LiPS (P2_1/m) | rev-vdW-DF2 | average P-site bond length (first coordination sphere) 2.122 Å
FePdSe4 (C2/m), 120-degree spiral spin configuration | LDA | magnetization M 0.00 μB per atom
Cu5Zn4Ga (P4/mmm) | r²SCAN+SOC (remark: doubtful: it includes the strain energy of another functional's geometry) | heat of formation -0.09 eV atom⁻¹
Ag3SnTe4 (Pmn2_1) | SevenNet-l3i5 (machine-learned potential) | heat of formation -0.13 eV atom⁻¹
CdZrN2 (P3m1), in the ZnZrN2 lattice | vdW-DF3-opt1 | hole effective mass m_h* harmonically averaged over directions 0.453 mₑ
Hf2Ti2Hg2AlGa (Pmm2) | HSE06 | volume per atom 18.3 Å3/atom
Li3VSe4 (Imm2) | PBEsol+DMFT | calculated VBM–CBM gap 0.00 eV
Ca2CrSbO6 (C2/m), FM configuration | WC | magnetization M 0.30 μB per atom [measured: Ca2CrSbO6 (P21/c): saturation moment per atom 0.235 μB (polycrystal, 2 K, magnetization)]
Ti2Ru (P-3m1) | r2SCAN | bulk modulus B 175 GPa
InAl3BP5 (Cm) | MACE-MPA-0 (machine-learned potential) | Debye temperature from elastic constants 441.9 K
TaMoS2Te2 (P3m1) | LDA | average DOS within approximately ±0.4 eV of the Fermi level 0.515 states/eV per atom
MgGeS2 (P4/mmm) | PBEsol | bulk modulus B 75 GPa
BeCdSiO4 (I-4) | GW (G0W0 from r²SCAN) | calculated minimum direct band gap 6.084 eV
La3Au3Sb2AsH3 (R3) | PET-MAD-S 1.6 (machine-learned potential) | softest optical mode frequency at q = 0 (negative if unstable) 34.88 cm-1
HfTa3Si2C6 (P3m1) | PET-OMAD-S (machine-learned potential) | bulk modulus B 199 GPa
GeSb2Te4 (R3m), +2.25% [1-100]/[0001] shear strain | r²SCAN+rVV10 | strain energy 0.721 meV per atom | shearing stress (τ) 0.348 GPa